First-principles data

| compound | symmetry | case | theory | remark | result | experiment |
|---|---|---|---|---|---|---|
| anti-NiAs-type NbN | - | - | DFT-PBEsol | - | atomic volume 10.4 Å^3/atom | volume 10.55 Å³/atom (diffraction) |
| monoclinic Ca₃Al₈ZrO₁₆ | Cm | - | DFT-r2SCAN | the magnetic order is undecided | maximum local magnetic moment 0.80 Bohr magnetons; magnetic polarization J 0.08 T | - |
| NbS₃-I | P1̄ | start: r²SCAN | GW (G0W0 from r²SCAN) | - | calculated energy band gap 1.10 eV | band gap 1.0 eV (photoconduction edge) |
| Cu2BeGeS4 | I-42m | - | DFT-HSE06 | - | ΔH_f -0.61 eV/atom | - |
| trigonal Y₃MgAl₂ | P3̄m1 | - | DFT-r2SCAN | - | atomic volume 24.4 Å^3/atom | - |
| SrIn2P2 | P63/mmc | interstitial H | the study of a defect (r²SCAN, against HSE06's band edges) | - | E_form (mid-gap Fermi level, growth conditions favoring the defect) 1.57 eV | - |
| rhombohedral BiScTe₃ | R3m | - | DFT-HSE06 | - | calculated energy band gap 1.10 eV | - |
| tetragonal Ag₁₆BiGa₇B₈S₃₂ | I4̄ | - | DFT-HSE06 | - | total magnetic moment per atom 0.00 μB/atom | - |
| Nb16H | P-4m2 | no spin | DFT-r2SCAN | - | ΔH_f -0.03 eV/atom | - |
| monoclinic HfO₂ | - | start: r²SCAN | G0W0 from r²SCAN | - | minimum direct G0W0 band gap (r2SCAN starting point) 6.27 eV; energy of the minimum direct gap above E_g in r²SCAN-based G₀W₀ 0.08 eV | smallest direct gap 5.61 eV (monoclinic, powder, 300 K, diffuse reflectance) |
| Ti2N2F | I4/mmm | - | DFT-r2SCAN | - | total magnetic moment per atom 0.00 μB/atom | - |
| cubic Si(CN₂)₂ | Pn3̄m | Hᵢ | r²SCAN, against HSE06's band edges | - | position of the defect's donor level below E_CBM 3.04 eV; min(E_T − E_V, E_C − E_T) for the deepest defect level 2.63 eV; acceptor level above the VBM 2.63 eV; H⁺ interstitial formation energy at the valence band edge -0.63 eV | - |
| Mg5Ta3N8 | R-3m | (01-12) surface | DFT-r2SCAN | - | r2SCAN molecular adsorption energy of H₂ -0.07 eV | - |
| orthorhombic CuFeO(PO₄) | Pnma | - | r²SCAN+U | - | maximum local magnetic moment 3.95 Bohr magnetons; magnetic polarization J 0.00 T; E(lowest non-FM order) − E(FM) -55 meV per magnetic atom | - |
| chalcopyrite CdSnAs2 | I-42d | - | r²SCAN+rVV10 | - | ΔH_f -0.18 eV/atom | formation enthalpy -60.7 kJ/mol |
| BePt7(SO4)8 | P-1 | (101) surface | DFT-r2SCAN | may be polar | surface energy per unit area 0.62 J/m2 | - |
| NaScTiO4 | Pmc21 | - | DFT-r2SCAN | - | mass per unit volume 3.89 g/cm^3; energy above the convex hull of competing phases 10 meV atom⁻¹; atomization energy per atom 6.26 eV/atom | - |
| monoclinic Cs₂SiS₃ | C2/m | - | DFT-HSE06 | - | E_form of the lowest-energy stoichiometric antisite pair 2.54 eV | - |
| FeCo6In3 | P21/m | (100) surface | DFT-r2SCAN | - | E_vac − E_F 3.98 eV | - |
| monoclinic La₈Ga₂Ti₂O₁₉ | Pm | - | DFT-HSE06 | - | calculated minimum vertical gap between the valence and conduction bands 4.20 eV | - |
| double perovskite NiMnIn₂O₆ | - | - | r²SCAN+U | - | mass per unit volume 7.00 g/cm^3; energy above the convex hull of competing phases 43 meV atom⁻¹ | - |
| Ca8Y7Bi8GaSe32 | Cm | - | HSEsol | - | ΔH_f -1.45 eV/atom | - |
| SrPd2Al9 | I41/amd | (001) surface | DFT-r2SCAN | - | surface energy per unit area 0.81 J/m2 | - |
| Cd2NiTeO6 | P21/c | - | r²SCAN+rVV10 | - | total magnetic moment per atom 0.00 μB/atom | - |